Computed values

According to DFT (PBEsol), BeZn3S3Se (No. 156) has a lattice constant a of 3.739 angstrom and a c lattice constant of 12.37 angstrom.
In the lab, WSe2 (P63/mmc) shows a = 3.277, c = 12.947 Å (X-ray diffraction). At the rev-vdW-DF2 level, 2H-WSe2 shows a lattice constant a of 3.303 angstrom and a c lattice constant of 13.10 angstrom.
Measurements on BiSeI (Pnma) find a = 8.697, b = 4.221, c = 10.574 Å (293 K, diffraction, on the paper's own axes) and a density of 7.16 g/cm³ (298 K, X-ray). At the DFT (r2SCAN) level, BiSeI (No. 62) shows a lattice constant a of 8.954 angstrom, a b-axis length of 4.258 angstrom, a c lattice constant of 11.04 angstrom, a density ρ of 6.547 g/cm³, a mean nearest-neighbour (NN) spacing of 2.889 angstrom and an average distance from I to its 2 nearest neighbors of 3.232 angstrom.
According to DFT (r2SCAN), Ta-site Sb in Cs2TaCl6 (No. 225) (1 of 4 replaced) has a lattice constant a of 10.44 angstrom, an average distance from the dopant site to its 6 nearest neighbors of 2.659 angstrom and a relative variation of the volume per atom of 2.288 %.
In experiments on Ag3Sn (Pmmn), a = 2.99, c = 4.81 Å (on the paper's own axes) and the density is 9.83 g/cm³ (aged filings). According to DFT (PBEsol), Ag3Sn (No. 59) has a lattice constant a of 4.784 angstrom, a b-axis length of 5.921 angstrom, a c lattice constant of 5.122 angstrom, a density ρ of 10.12 g/cm³, a mean nearest-neighbour (NN) spacing of 2.918 angstrom and a min. internuclear distance of 2.912 angstrom.
According to DFT (PBEsol), InCuGa2O4 (No. 187) has a lattice constant a of 2.985 angstrom and a c lattice constant of 12.25 angstrom.
According to DFT (PBEsol), HgZnSiSe4 (No. 82) has a lattice constant a of 5.435 angstrom and a c lattice constant of 11.50 angstrom.
According to DFT (PBEsol), ordered In0.25Al0.75N (No. 156) has a lattice constant a of 3.207 angstrom, a c lattice constant of 10.46 angstrom, a density ρ of 4.488 g/cm³, a mean nearest-neighbour (NN) spacing of 1.914 angstrom and a min. internuclear distance of 1.873 angstrom.
According to r2SCAN+D3(BJ), Zr-site Sc (site 1 of 2) in ordered Hf0.6Zr0.4STe (No. 156) (doped with 25% scandium) has a lattice constant a of 3.774 angstrom, a c lattice constant of 31.98 angstrom, an average distance from the dopant site to its 3 nearest neighbors of 2.490 angstrom and a relative variation of the volume per atom of -0.401 %.
According to rev-vdW-DF2, 2H-WTe2 has a lattice constant a of 3.536 angstrom and a c lattice constant of 14.12 angstrom.
At the DFT (PBE) level, Sn-site Cu (site 2 of 2) in PbSn4Se5 (No. 139) (doped with 12.5% copper) shows a lattice constant a of 4.263 angstrom, a c lattice constant of 30.45 angstrom, an average distance from the dopant site to its 6 nearest neighbors of 2.874 angstrom and a relative variation of the volume per atom of -2.018 %.
According to DFT (PBEsol), Zr-site Y in ordered Hf0.5Zr0.5O2 (No. 65) (1 of 4 replaced) has a lattice constant a of 6.869 angstrom, a b-axis length of 6.915 angstrom, a c lattice constant of 3.247 angstrom, an average distance from the dopant site to its 6 nearest neighbors of 2.220 angstrom and a relative variation of the volume per atom of 2.540 %.
When unstrained WSi2 (MoSi2 type, I4/mmm) is measured, a = 3.212, c = 7.835 Å. At the DFT (PBEsol) level, tetragonal WSi2 (biaxially strained by -3.6% in the (001) plane) shows a lattice constant a of 3.089 angstrom and a c lattice constant of 7.941 angstrom.
According to DFT (PBE), Al substituting for Cd (next to 2 S and 2 Te) in MgCd2STe2 (Imm2) (under +2% of biaxial strain in the (100) plane ({100} on the underlying tetragonal axes), 10% Al) has a lattice constant a of 4.370 angstrom, a b-axis length of 4.603 angstrom, a c lattice constant of 19.09 angstrom, an average distance from the dopant site to its 4 nearest neighbors of 2.523 angstrom and a relative variation of the volume per atom of -0.684 %.
According to DFT-LDA, In-site Si in ordered Ga0.5In0.5N (No. 156) (1 of 9 replaced) has a lattice constant a of 3.294 angstrom, a c lattice constant of 5.402 angstrom, an average distance from the dopant site to its 4 nearest neighbors of 1.773 angstrom and a relative variation of the volume per atom of -2.359 %.
At the DFT (PBE) level, Ru-site Nb in ZrRuO4 (No. 65) (1 of 4 replaced) shows a lattice constant a of 6.721 angstrom, a b-axis length of 6.793 angstrom, a c lattice constant of 3.199 angstrom, an average distance from the dopant site to its 6 nearest neighbors of 2.004 angstrom and a relative variation of the volume per atom of 1.395 %.
According to DFT-LDA, Al-site Sn (site 2 of 6) in Al3PAs2 (No. 156) (1 of 18 replaced) has a lattice constant a of 3.958 angstrom, a c lattice constant of 19.42 angstrom, an average distance from the dopant site to its 4 nearest neighbors of 2.616 angstrom and a relative variation of the volume per atom of 1.291 %.
At the DFT (PBE) level, Sb-site Sn in TaSbO5 (No. 6) (1 of 4 replaced) shows a lattice constant a of 3.906 angstrom, a b-axis length of 3.891 angstrom, a c lattice constant of 6.879 angstrom, an average distance from the dopant site to its 6 nearest neighbors of 2.063 angstrom and a relative variation of the volume per atom of 1.385 %.
At the DFT (PBE) level, Sb substituting for Si (next to 4 Si, 1 Ta and 3 Ti) in Ti3TaSi8 (Amm2) (6.25% Sb) shows a lattice constant a of 7.262 angstrom, a b-axis length of 3.594 angstrom, a c lattice constant of 13.79 angstrom, an average distance from the dopant site to its 8 nearest neighbors of 2.726 angstrom and a relative variation of the volume per atom of 3.451 %.
At the DFT (PBE) level, ordered Hf0.5Zr0.5N (No. 123) shows a lattice constant a of 3.226 angstrom, a c lattice constant of 4.571 angstrom, a density ρ of 10.39 g/cm³, a mean nearest-neighbour (NN) spacing of 2.281 angstrom and a min. internuclear distance of 2.281 angstrom.
In the lab, Ba3Cd2Sb4 (C2/m) shows a = 17.835, b = 4.867, c = 7.684 Å (120 K, X-ray diffraction, on the paper's own axes). At the DFT (PBE) level, Ba3Cd2Sb4 (C2/m) shows a lattice constant a of 18.13 angstrom, a b-axis length of 4.933 angstrom, a c lattice constant of 7.823 angstrom, a density ρ of 5.753 g/cm³, a mean nearest-neighbour (NN) spacing of 3.138 angstrom and a β (conventional cell) of 112.0 deg.
According to DFT (r2SCAN), N-site O (site 1 of 2) in Hf3CN2 (No. 15) (1 of 12 replaced) has a lattice constant a of 5.602 angstrom, a b-axis length of 9.684 angstrom, a c lattice constant of 5.596 angstrom, an average distance from the dopant site to its 6 nearest neighbors of 2.362 angstrom and a relative variation of the volume per atom of 0.126 %.
Experimentally, BaPd2As2 (I4/mmm) has a = 4.489, c = 10.322 Å (ThCr2Si2-type tetragonal, single crystal, 300 K, powder X-ray diffraction). According to DFT (PBEsol), ThCr2Si2-type BaPd2As2 has a lattice constant a of 4.459 angstrom and a c lattice constant of 10.41 angstrom.
At the PBE+D3(BJ) level, P substituting for Se (next to 2 Sn and 1 Zr) in ZrSnSe4 (P2/m) (1 in 16) shows a lattice constant a of 5.885 angstrom, a b-axis length of 3.774 angstrom, a c lattice constant of 6.733 angstrom, an average distance from the dopant site to its 3 nearest neighbors of 2.607 angstrom and a relative variation of the volume per atom of -1.031 %.
At the DFT (PBE) level, Si substituting for Ga in InGaZnO4 (R3m) (14.3% Si) shows a lattice constant a of 3.363 angstrom, a c lattice constant of 26.04 angstrom, an average distance from the dopant site to its 5 nearest neighbors of 1.777 angstrom and a relative variation of the volume per atom of -0.268 %.
At the DFT (PBE) level, Al substituting for Mg in cubic perovskite KMgF3 (Pm-3m) (1 in 7) shows a lattice constant a of 4.078 angstrom, an average distance from the dopant site to its 6 nearest neighbors of 1.883 angstrom and a relative variation of the volume per atom of 2.020 %.
In experiments on Ca (Fm-3m), a = 5.582 Å (fcc) and the density is 1.55 g/cm³ (fc cubic, 293 K). According to DFT (PBE), fcc Ca (Fm-3m) has a lattice constant a of 5.527 angstrom, a density ρ of 1.576 g/cm³, a mean nearest-neighbour (NN) spacing of 3.909 angstrom and an average distance from Ca to its 12 nearest neighbors of 3.909 angstrom.
As measured, HfC (Fm-3m) has a = 4.641 Å and a density of 12.3 g/cm³ (rocksalt, 298 K). According to DFT (PBEsol), rock-salt HfC has a lattice constant a of 4.609 angstrom, a density ρ of 12.92 g/cm³, a mean nearest-neighbour (NN) spacing of 2.305 angstrom and a min. internuclear distance of 2.305 angstrom.
According to DFT (PBEsol), a (111) film of MnPt3 (about 9 Å thick) has a lattice constant a of 5.477 angstrom, a mean nearest-neighbour (NN) spacing of 2.697 angstrom and a vertical distance between the top and bottom atoms of 6.759 angstrom.
At the DFT (r2SCAN) level, Ga-site Sn in Ga2S2Te (No. 109) (1 of 12 replaced) shows a lattice constant a of 7.165 angstrom, a c lattice constant of 10.35 angstrom, an average distance from the dopant site to its 4 nearest neighbors of 2.682 angstrom and a relative variation of the volume per atom of 2.109 %.
At the r2SCAN+rVV10 level, Te-site Cl (next to 6 Ge) in ScGe2SbTe5 (No. 156) (doped with 20% chlorine) shows a lattice constant a of 4.240 angstrom, a c lattice constant of 16.71 angstrom, an average distance from the dopant site to its 6 nearest neighbors of 2.965 angstrom and a relative variation of the volume per atom of -0.507 %.
According to DFT (r2SCAN), Al3AsP2 (No. 156) has a lattice constant a of 3.917 angstrom and a c lattice constant of 9.598 angstrom.